Calculated properties

20 µm thick 3C-BAs layer doped at 2 × 10¹⁵ cm⁻³ | PBEsol | energy above the binaries: 0.0 meV per atom
fcc cesium, spin polarisation off | r2SCAN+rVV10 | volume: 118.4 Å³/atom [lab value: Cs (Im-3m): volume 111.66 Å³/atom (78 K, diffraction)]